When Cr6SnP (space group Pm-3) is calculated with r²SCAN+rVV10, the mean atomic volume is 12 A^3/atom.
In experiments on PtTe (P63/mmc), the volume is 19.93 Å³/atom (diffraction). We ran r2SCAN on PtTe (space group P4_2/m) and found that its mean atomic volume is 24 A^3/atom.
We ran HSE12s on Pt3Mn4 (space group R3) (pressurized to 10 GPa) (remark: not the ground state; doubtful) and found that its mean atomic volume is 15 A^3/atom.
We ran r²SCAN+SOC on cubic perovskite SrTaO3 (space group Pm-3m) (+1.5% equibiaxial strain in (110)) and found that its mean atomic volume is 13 A^3/atom.
We ran PET-OMat-S (machine-learned potential) on Ni5Cu7 (space group P3m1) and found that its mean atomic volume is 11 A^3/atom.
When Y4ZrN5 (space group I4/m) is calculated with PBEsol, the mean atomic volume is 14 A^3/atom.
When U2PN2 (space group P-3m1) is calculated with LDA, the mean atomic volume is 15 A^3/atom.
We ran PBEsol on Fe5CoNi2 (space group I4/mmm) (+1% equibiaxial strain in (001)) and found that its mean atomic volume is 11 A^3/atom.
When NbPt (space group Pmma) is calculated with r²SCAN-L, the mean atomic volume is 16 A^3/atom.
We ran PBEsol on Cd2Zn2SeTe3 (space group Fmm2) (C2 configuration) and found that its mean atomic volume is 29 A^3/atom.
We ran PBEsol on CaHfN2 (space group Pmmn) and found that its mean atomic volume is 15 A^3/atom.
We ran PBEsol on LaCu2AsP (space group Cmmm) and found that its mean atomic volume is 17 A^3/atom.